Calculated properties

compound & symmetry & case & theory & result & expt. \\
\hline
Sc$_2$InN$_3$ & P$\bar{3}$m1, No. 164 & - & GGA-PBEsol & bulk modulus 199 GPa & - \\
ordered W$_{0.5}$Mo$_{0.5}$S$_2$ & P$\bar{6}$m2, No. 187 & +2.4% uniaxial deformation along [0001] & GW (G₀W₀@LDA) & calculated band gap 1.4 eV & unstrained W0.5Mo0.5S2 (alloy, P63/mmc): band gap 1.4 eV (photoluminescence at ambient conditions) \\
rutile NiF2 & P42/mnm & -1.2% biaxial strain in the (001) plane & PBE+U & largest spin moment on one atom 1.870 μB; energy relative to the unstrained cell 2.087 meV/atom; mean in-plane stress, positive in tension -2.054 GPa & unstrained NiF2 (tetragonal, P42/mnm): ordered moment 2 μB (for Ni, 23 K) \\
In$_3$AlP$_3$As & Amm2, No. 38 & lattice parameters set to In$_3$AlP$_3$Sb values & GGA-PBE & mean distance to the nearest neighbour 2.680 Å; mean distance from the As site to its 6 nearest neighbours 2.871 Å & - \\
EuIn$_2$Si$_2$ & P4mm, No. 99 & +1.2% uniaxial deformation along [001] & PET-OMat-S (machine-learned potential) & volume 29 Å³ per atom & - \\
wurtzite aluminum nitride & - & applied [0001]–[1$\bar{1}$00] shear of +3.6% & RPBE+D4 & lowest optical phonon at the zone centre (negative if imaginary) 233.0 cm⁻¹; mean electronic relative permittivity 4.477 & unstrained AlN (P63mc): electronic permittivity 4.6 \\
Pb$_5$Ge$_3$O$_8$ & Cm, No. 8 & -1% equibiaxial strain in (010) & DFT-LDA & calculated band gap 0.7 eV & - \\
molybdenum tetraboride (MoB$_4$) & Immm, No. 71 & biaxially strained by +2% in the (001) plane, cell otherwise fixed & r²SCAN & density of states within about 0.2 eV of the Fermi level 0.086 states/eV per atom & - \\